DFT-PBE run on TlInZr2O6 (Amm2, orthorhombic) finished: cell volume per atom = 15.0 Å^3/atom
GFN1-xTB (tight binding) run on ordered AlP0.5As0.5 (Cm, monoclinic), at 6 GPa finished: cell volume per atom = 19.9 Å^3/atom
PBE+D3(BJ) run on β-antimony telluride, at 2 GPa finished: cell volume per atom = 29.2 Å^3/atom [expt.: Sb2Te3 (R-3m) at ambient pressure: volume 31.97 Å³/atom (302 K, diffraction)]
MACE-MPA-0+D3(BJ) (machine-learned potential) run on LuScTa2Se8 (Cm, monoclinic) finished: cell volume per atom = 25.2 Å^3/atom
DFT (r2SCAN) run on ordered ZnS0.75Se0.25 (P3m1, trigonal) finished: cell volume per atom = 20.4 Å^3/atom
revPBE run on Li2NbBiO6 (R-3, rhombohedral) finished: cell volume per atom = 12.0 Å^3/atom
DFT (r2SCAN) run on ScTaNi2Ga2 (Pmc2_1, orthorhombic) finished: cell volume per atom = 14.8 Å^3/atom
DFT-PBEsol run on ordered Hf0.5Zr0.5MoN2 (Pmm2, orthorhombic) finished: cell volume per atom = 10.6 Å^3/atom
DFT-PBE run on CrB-type SrSi (Cmcm) finished: cell volume per atom = 27.7 Å^3/atom [expt.: volume 27.64 Å³/atom (diffraction)]
MACE-MPA-0 (machine-learned potential) run on SrAl2PbO6 (P4/mmm, tetragonal) finished: cell volume per atom = 11.3 Å^3/atom
MACE-MPA-0 (machine-learned potential) run on CrTi2HfN4 (Pmmm, orthorhombic), -2% biaxial strain in the (001) plane finished: cell volume per atom = 9.6 Å^3/atom
SevenNet-0 (machine-learned potential) run on PdPt3Ge2Si2 (Pm, monoclinic) finished: cell volume per atom = 16.1 Å^3/atom
DFT (r2SCAN) run on MoWO5 (I4mm, tetragonal) finished: cell volume per atom = 17.7 Å^3/atom
GFN1-xTB (tight binding) run on Ag2ClBr (R-3m), +3% biaxial strain in the (0001) plane finished: cell volume per atom = 23.4 Å^3/atom
DFT-PBE run on simple cubic silicon finished: cell volume per atom = 16.2 Å^3/atom [expt.: Si (Fd-3m): volume 20.02 Å³/atom (298 K, diffraction)]
DFT-PBEsol run on sinoite (disilicon dinitride oxide), -1% biaxial strain in the (001) plane finished: cell volume per atom = 11.8 Å^3/atom [expt.: unstrained Si2N2O (Cmc21): volume 11.81 Å³/atom (diffraction)]